First-principles data

Measurements on NaSe (P63/mmc) find a formation enthalpy of -1.005 eV/atom (reaction calorimetry in liquid ammonia). DFT-r2SCAN predicts that NaSe (space group P63/mmc) has a heat of formation of -0.99 eV/atom.

DFT-HSE06 predicts that ScCu5Ga6Si (space group P1) (far pair) (remark: doubtful: it includes the strain energy of another functional's geometry) has a pair binding energy (negative = bound) of -0.010 eV.

DFT-PBEsol predicts that the ZnAl2Se4(101) surface (space group I-42m) (4.9 Å thick film) has a conduction band minimum below the vacuum level of 4.82 eV.

DFT-r2SCAN gives neutral Cu_Se (next to 2 Cu and 2 Pd) in PdCu2Se4 (space group Imma) (28-site supercell) an average outward displacement of the defect's nearest neighbors of 0.078 Å and a maximum change in position of a host atom of 0.345 Å.

optB88-vdW gives Ti3NbMn4 (space group Pmmm) a density of states within about 0.4 eV of the Fermi energy of 1.029 states/eV per atom.

MACE-MPA-0 (machine-learned potential) gives neutral V_As (site 4 of 4) in InAl5As6 (space group R3) (24-atom supercell, referenced to the pure elements) a ΔEf of 2.93 eV.

DFT-r2SCAN gives Zr_Al in theta-Al2Cu (doped with 6.25% zirconium) a density of states within about 0.4 eV of the Fermi energy of 0.290 states/eV per atom.

As measured, undoped SiO2 (amorphous, fused silica) has a band gap of 9.0 eV (298 K). DFT-HSE06 predicts that neutral V_Si (site 2 of 2) in keatite (SiO2) (space group P4_32_12) (36-site supercell) has a calculated largest energy gap near the Fermi level of 3.279 eV, a calculated energy gap between occupied and unoccupied states of 3.015 eV, a net spin magnetic moment per cell of 4 μ_B and a largest single-site spin moment (m_max) of 0.760 μ_B.

HISS predicts that Zr2Ti2PdAu (space group I-4m2) has a calculated electronic band gap of 0.00 eV.

N12-SX gives the CaO2(010) surface (space group Pna2_1) (3.6 Å thick film) an ionization energy of 6.34 eV.

mBEEF predicts that RhPtGa4 (space group P4/mmm) has a density of states within about 0.4 eV of the Fermi energy of 0.424 states/eV per atom.

revM06 gives Co_Nb in tetragonal perovskite KNbO3 (doped with 16.7% cobalt) (remark: doubtful) a calculated largest energy gap near the Fermi level of 3.067 eV and a calculated energy gap between occupied and unoccupied states of 3.067 eV.

DFT-PBEsol gives the (11-20) surface of CsRbO (space group R3m) (10.3 Å film) an ionization energy of 2.26 eV.

PBEsol0 predicts that Nb_Ta in CsB2TaO6 (space group Pmn2_1) (1 out of 4) has a calculated largest energy gap near the Fermi level of 5.552 eV and a calculated energy gap between occupied and unoccupied states of 5.552 eV.

DFT-PBEsol gives the TaV3Ga2C2(11-20) surface (space group P3m1) (5.9 Å thick film) a calculated electronic band gap of 0.00 eV.

DFT-HSE06 gives O_N in MgSc2InN (space group P4/mmm) (1 out of 8) a density of states within about 0.4 eV of the Fermi energy of 0.171 states/eV per atom.

r2SCAN+SOC gives the D019 Co3Pt(0001) surface (space group P6_3/mmc) (4.1 Å thick film) a specific surface energy of 2.06 J m⁻².

TM gives neutral O_i in Ba2Au3Si (space group Pmm2) (24-atom supercell, referenced to the pure elements) (remark: doubtful: it includes the strain energy of another functional's geometry) a ΔEf of -4.15 eV.

DFT-HSE06 predicts that the Nb6WPd(100) surface (space group I4/mmm) (9.2 Å thick film) has a calculated electronic band gap of 0.00 eV.

PET-OMat-S (machine-learned potential) gives Ti2Ta2Pt4Al3Cu5 (space group Fmm2) a heat of formation of -0.41 eV/atom.

DFT-HSE06 gives Zn3AsBr2I (space group Pm) a calculated largest energy gap near the Fermi level of 2.279 eV and a calculated energy gap between occupied and unoccupied states of 2.279 eV.

DFT-PBEsol gives NbMo2N3 (space group P6_322) a B0 of 364 GPa.

DFT-r2SCAN predicts that Ba2Ir3O9 (space group I23) has a density of states within about 0.4 eV of the Fermi energy of 0.543 states/eV per atom.

r2SCAN+rVV10 gives a neutral Ru-on-Nb antisite in NbMnRu2 (space group P4/mmm) (32-atom cell, from the pure elements) a ΔEf of 2.50 eV.

PET-OMat-S (machine-learned potential) gives Ba2CoNiGa4 (space group P-1) a heat of formation of -0.34 eV/atom.

DFT-PBEsol gives Ba6Mg6As5PH6 (space group P31m) an atomic volume of 21.2 Å3/atom.

DFT-HSE06 predicts that Zn_Al in TiMo5Al2 (space group R-3m) (1 out of 8) has a density of states within about 0.4 eV of the Fermi energy of 0.869 states/eV per atom.

DFT-r2SCAN gives the (100) surface of In2PAs (space group Pmn21) (8.5 Å film) a conduction band minimum below the vacuum level of 3.90 eV.

DFT-PBEsol predicts that neutral V_In in BaAuIn2Ge (space group I4mm) (25-site supercell) has a density of states within about 0.4 eV of the Fermi energy of 0.357 states/eV per atom.

r2SCAN+SOC gives the K2NbCl6(0001) surface (space group P-3m1) (11.3 Å thick film) an E_vac − EF of 4.09 eV.

HSEsol+SOC predicts that a (0001) film of Ni2AgIn2 (about 10 Å thick (on the ordered crystal's own axes), with Bi for the outermost In) has an E_vac − EF of 4.23 eV.

DFT-HSE06 predicts that the (11-20) surface of HfTiN2 (space group R-3m) (9.3 Å film) has an E_vac − EF of 2.62 eV.